crystal, symmetry, system, functional, remark, result, expt.
cubic LaAlO3, Pm-3m, -, HSE03, -, calculated smallest direct gap 4.747 eV, "LaAlO3 (R-3c): band gap 5.6 eV (single crystal, optical measurement)"
AuGaAl, F-43m, -, optB86b-vdW, -, formation energy -0.32 eV per atom, -
Ga3AlN4, Cm, -, AM05, -, calculated band gap 2.25 eV, "Al0.25Ga0.75N (alloy, amorphous): optical gap 4.1 eV (film, from transmission cutoff near 300 nm, UV-visible transmission)"
NaF, Fm-3m, in the AgF lattice, DFT (PBE), doubtful; without LO-TO splitting, highest zone-center phonon frequency 135 cm⁻¹, "unstrained NaF (rock-salt, Fm-3m): zone-centre TO phonon 245 cm⁻¹ (far-IR reflectance)"
ThIr2Si2, P4/nmm, "(001) biaxial strain, ε∥ = +3%, ε⊥ = 0", r2SCAN meta-GGA, -, mean distance to the nearest neighbour 2.621 Å; shortest distance from Si to its first shell of neighbours 2.454 Å; longest distance from Si to its first shell of neighbours 2.507 Å, -
orthorhombic GeS, -, "biaxial ε∥ = +2%, (100) plane", rev-vdW-DF2, -, lattice constant a 10.47 Å; lattice constant b 3.759 Å; lattice constant c 4.363 Å; density 4.050 g/cm³; mean distance to the nearest neighbour 2.458 Å; shortest distance from Ge to its first shell of neighbours 2.458 Å, "GeS (Pnma): a = 10.44, b = 3.65, c = 4.3 Å (diffraction, on the paper's own axes); unstrained GeS (orthorhombic, B16 type, Pnma): density 4.2 g/cm³"
AsSbSTe2, R3m, -, HSE06@PBE, -, calculated band gap 0.42 eV, -
Li4MoH4, I4/m, -, DFT (PBEsol), -, volume 9.4 Å³ per atom, -
BaCaMn2Bi4, P4mm, "biaxial ε∥ = -1%, (100) plane", DFT (PBEsol), not the ground state, lattice constant c 10.89 Å; density 8.306 g/cm³; mean distance to the nearest neighbour 3.042 Å; shortest distance from Ca to its first shell of neighbours 3.346 Å; longest distance from Ca to its first shell of neighbours 3.424 Å; strain normal to the (100) plane 0.803 %, -
Co4PtNi2Al, R-3m, -, EAM (force field), -, shear modulus (Hill average) 51.17 GPa; Young's modulus (Hill average) 140.5 GPa; elastic constant C11 300.3 GPa; elastic constant C12 145.5 GPa; elastic constant C13 112.0 GPa; elastic constant C33 322.4 GPa, -
TlPbI3, Cmcm, -, r2SCAN meta-GGA, -, volume 42.2 Å³ per atom, volume 40.81 Å³/atom (diffraction)
H2NiO2, P3m1, -, SCAN, not the ground state; doubtful: it includes the strain energy of another functional's geometry, energy relative to the P-3m1 structure 256.7 meV/atom, -
PbGeSe3, P3m1, -1.5% biaxial strain in the (0001) plane, rVV10, -, strain normal to the (0001) plane 1.984 %, -
TaSnPtS6, P3m1, "-3% strain along [1-100], no Poisson relaxation", PBEsol+SOC, -, calculated band gap 0.00 eV, -
Hf3Zr2C5, R-3m, -, DFT (PBEsol), -, lattice constant a 3.275 Å; lattice constant c 40.11 Å; density 10.40 g/cm³; mean distance to the nearest neighbour 2.313 Å; shortest distance from Zr to its first shell of neighbours 2.326 Å; longest distance from Zr to its first shell of neighbours 2.330 Å, -
Pb5Zr3Ti2O15, R3m, "biaxial ε∥ = +1.2%, (0001) plane", DFT (PBE), -, "hole mass (harmonic mean over directions) 0.837 m_e; energy relative to the unstrained cell 3.018 meV/atom; mean in-plane stress, positive in tension 3.012 GPa", -
PbGeSi14, P-42m, -, r2SCAN meta-GGA, -, formation energy 0.10 eV per atom, -
6H-SiC, P6_3mc, P63mc before relaxation, PBEsol+D3, doubtful: it includes the strain energy of another functional's geometry, energy relative to the P3m1 structure -0.32 meV/atom, -
KLaRu2O6, P4/mmm, "biaxial ε∥ = -2%, (100) plane", DFT (PBEsol), doubtful, largest spin moment on one atom 0.000 μB, -
MgZnSe2, Cm, -, r2SCAN meta-GGA, -, lattice constant a 7.118 Å; lattice constant b 12.32 Å; lattice constant c 6.694 Å; density 4.203 g/cm³; mean distance to the nearest neighbour 2.484 Å; β of the conventional cell 90.01 °, -
tetragonal PbTiO3, -, -, PBE+U, -, mean electronic relative permittivity 6.692; long-wavelength refractive index (mean over directions) 2.587; birefringence (extraordinary less ordinary index) -0.049, "electronic permittivity 6.25, refractive index 2.75 (tetragonal, at 589 nm)"
Ga2AlP3, I-4m2, "biaxial ε∥ = -0.75%, (001) plane", MACE-MPA-0 (machine-learned potential), without LO-TO splitting, highest zone-center phonon frequency 435 cm⁻¹, -
WMo7, P2/m, "biaxial ε∥ = +1.2%, (100) plane", EAM (force field), -, volume 15.9 Å³ per atom, -
SnPbGe2, P-4m2, under uniaxial strain of +0.75% in the [100] direction, MACE-MPA-0 (machine-learned potential), -, volume 30.4 Å³ per atom, -
Y5Co2In4, Pbam, -, DFT (PBE), -, net magnetic moment 0.00 μB per atom, -
Hf3NbO8, P-4m2, "+2% biaxial strain in the (001) plane, other dimensions held", r2SCAN meta-GGA, "doubtful: the average over energy may be far from the value at the Fermi level itself, and can even change the other way", density of states within about 0.4 eV of the Fermi level 0.252 states/eV per atom, -
MgCo6Ge6, P6/mmm, "biaxial ε∥ = +1%, (10-10) plane", SevenNet-l3i5 (machine-learned potential), -, "energy relative to the unstrained cell 2.426 meV/atom; mean in-plane stress, positive in tension 2.881 GPa", -
InGaP2, P3m1, -, GW (G0W0@PBE), -, calculated band gap 1.28 eV, InGaP2 (phase not stated): band gap 1.8 eV
CuF, Fm-3m, -, DFT (PBEsol), doubtful: the cell is unstable against strain in DFT, elastic constant C11 76.50 GPa; elastic constant C12 113.9 GPa; elastic constant C44 -13.18 GPa, -
TaMo3S8, Imm2, -2.25% biaxial strain in the (010) plane, rev-vdW-DF2, -, volume 17.5 Å³ per atom, -
Co3Pt2Cu3, P4mm, "(001) biaxial strain, ε∥ = -3%, ε⊥ = 0", DFT-LDA, -, calculated band gap 0.00 eV, -
K2GeF6, P-3m1, -1.5% uniaxial strain along [0001], DFT (PBEsol), doubtful, hole mass (harmonic mean over directions) 6.168 m_e, -